Task: estimate the r²SCAN result for ZrHfGeO6 [P3m1, No. 156].
Answer: calculated band-gap energy 2.7 eV

Task: estimate the PBEsol+D3(BJ) result for In5AlN6 [P3m1] (remark: doubtful: the gap is so narrow that the bands may be crossed or inverted).
Answer: calculated band-gap energy 0.1 eV

Task: estimate the HSE06@PBE result for Ga3AlO6 [Cm, No. 8] (biaxial ε_∥ = +1.5%, (001) plane).
Answer: calculated band-gap energy 4.3 eV
Measurements on Al0.5Ga1.5O3 (alloy, monoclinic beta, C2/m) find a band gap of 5.15 eV (film, XPS energy loss onset).

Task: estimate the HSE06@PBE result for GaAlN2 [R3m] (+1% biaxial strain in the (11-20) plane).
Answer: calculated band-gap energy 3.8 eV

Q: What does LDA give for WSSe [P-6m2, No. 187] ((0001) plane strained biaxially by -2.4%, remaining dimensions unchanged)?
A: The calculated band-gap energy is 0.5 eV.
In experiments on WSSe (P3m1), the optical gap is 1.89 eV (film, 1 layer, 4 K, reflectance contrast and photoluminescence).

Task: estimate the HSE06@PBE result for Hf3Si3N8 [Imm2, No. 44] (under 8 GPa).
Answer: calculated band-gap energy 2.8 eV

Q: What does r²SCAN+rVV10 give for BaPbO3 (barium plumbate) [Pm-3m, No. 221] (using the BaMoO3 cell parameters)?
A: The calculated band-gap energy is 0.2 eV.

Q: What does HSE give for a sheet of CuSbBr4?
A: The calculated band-gap energy is 1.9 eV.